First-principles data

## Li2GaAlO4 [C2/m]
GGA-PBEsol results
volume per atom: 8.5 Å³ per atom

## Co<sub>3</sub>NiSi<sub>4</sub> [R3, No. 146]
GGA-PBE results
volume per atom: 11.0 Å³ per atom

## O<sub>2</sub>Ti [P3<sub>1</sub>21, No. 152]
Buckingham (force field) results
volume per atom: 21.4 Å³ per atom
experiment: O2Ti (P42/mnm): volume = 10.41 Å³/atom (diffraction)

## As<sub>4</sub>S<sub>4</sub>SeTe [Imm2, No. 44]
rev-vdW-DF2 results
volume per atom: 26.3 Å³ per atom